Task: estimate the HSE06 result for In4GeSiS4 (space group P-3m1).
Answer: calculated least direct gap 1.33 eV, density 4.13 g/cm³ and energy above competing phases 10 meV/atom

Q: What does HSE06 give for In4SnSe4 (space group Pa-3)?
A: The calculated least direct gap is 1.72 eV.
As measured, In4SnSe4 (Pa-3) has a band gap of 1.6 eV (powder, diffuse reflectance UV-visible spectroscopy).

Task: estimate the r²SCAN result for tetragonal Cs1 Ga3 (space group I-4m2, tetragonal).
Answer: calculated least direct gap 0.54 eV

Q: What does r²SCAN give for trigonal H2 Ni1 O2 (space group P-3m1, trigonal)?
A: The calculated least direct gap is 3.08 eV.
As measured, it has an optical gap of 3.7 eV (approximate, p-type, discharged electrode material, optical absorption).

Q: What does HSE06 give for hexagonal K1 Sb1 Sn1 (space group P63mc, hexagonal)?
A: The calculated least direct gap is 0.71 eV, the density is 4.19 g/cm³ and the energy above competing phases is -38 meV/atom.

Q: What does HSE06 give for orthorhombic Cu2 Se3 Si1 (space group Imm2, orthorhombic)?
A: The calculated least direct gap is 0.66 eV, the density is 5.16 g/cm³ and the energy above competing phases is 13 meV/atom.
Measurements on Cu2 Se3 Si1 (β, monoclinic, Cc) find a density of 5.15 g/cm³.

Q: What does r²SCAN give for monoclinic B1 Li1 O4 Zn2 (space group Pc, monoclinic)?
A: The calculated least direct gap is 2.91 eV.

Task: estimate the HSE06 result for monoclinic Rb1 Te4 (space group P21/c, monoclinic).
Answer: calculated least direct gap 0.80 eV and calculated band gap with spin-orbit coupling 0.65 eV

Q: What does HSE06 give for HBO2 (space group Pmn21)?
A: The calculated least direct gap is 8.15 eV.

Q: What does HSE06 give for NiHfSe2 (space group P3m1)?
A: The calculated least direct gap is 1.04 eV.

Task: estimate the r²SCAN result for SrPbS2 (space group I41/amd).
Answer: calculated least direct gap 2.02 eV

Task: estimate the HSE06 result for orthorhombic Ge1 I3 K1 (space group Pna21, orthorhombic).
Answer: calculated least direct gap 2.17 eV